Calculated properties

According to PBEsol+D3(BJ), SC16 gallium arsenide (Pa-3) has a Vickers hardness (empirical model) of 6.834 GPa, a longitudinal acoustic velocity (polycrystalline average) of 4.797 km/s, a v<sub>t</sub> (polycrystal) of 2.783 km/s and a Debye temperature from elastic constants of 335.7 K. Experimentally, GaAs (F-43m) has a Knoop hardness of 750 kgf/mm² (300 K), a longitudinal speed of sound of 5.24 km/s and a transverse speed of sound of 3.35 km/s (300 K). Experimentally, GaAs (cubic, F-43m) has a Debye temperature of 344 K.

At the DFT-PBE level, diamond-cubic germanium (Fd-3m) shows a Vickers hardness (empirical model) of 6.594 GPa, a longitudinal acoustic velocity (polycrystalline average) of 4.816 km/s, a v<sub>t</sub> (polycrystal) of 2.942 km/s and a Debye temperature from elastic constants of 335.8 K. When it is measured, the microindentation hardness is 7.644 GPa, the longitudinal speed of sound is 5.41 km/s, the transverse speed of sound is 3.1 km/s (293 K) and the Debye temperature is 374 K (diamond, 300 K).

According to PET-OMAD-S (machine-learned potential), zinc-blende GaSb (F-43m) has a Vickers hardness (empirical model) of 3.973 GPa, a longitudinal acoustic velocity (polycrystalline average) of 3.861 km/s, a v<sub>t</sub> (polycrystal) of 2.172 km/s and a Debye temperature from elastic constants of 235.5 K. In the lab, it shows a Knoop hardness of 4.48 GPa (sphalerite, varies by 0.27 GPa with indenter orientation), a longitudinal speed of sound of 4.26 km/s (298 K), a transverse speed of sound of 2.52 km/s and a Debye temperature of 265 K.

At the GFN1-xTB (tight binding) level, α-tin shows a Vickers hardness (empirical model) of 2.585 GPa, a longitudinal acoustic velocity (polycrystalline average) of 3.771 km/s, a v<sub>t</sub> (polycrystal) of 1.729 km/s and a Debye temperature from elastic constants of 178.3 K. As measured, Sn (Fd-3m) has a Debye temperature of 210 K (gray). As measured, Sn (I41/amd) has a Vickers hardness of 0.0696 GPa (polycrystal, load 0.49 N, Vickers microhardness), a longitudinal speed of sound of 3300 m/s, or 3.3 km/s (293 K) and a transverse speed of sound of 1.67 km/s (polycrystal, 295 K).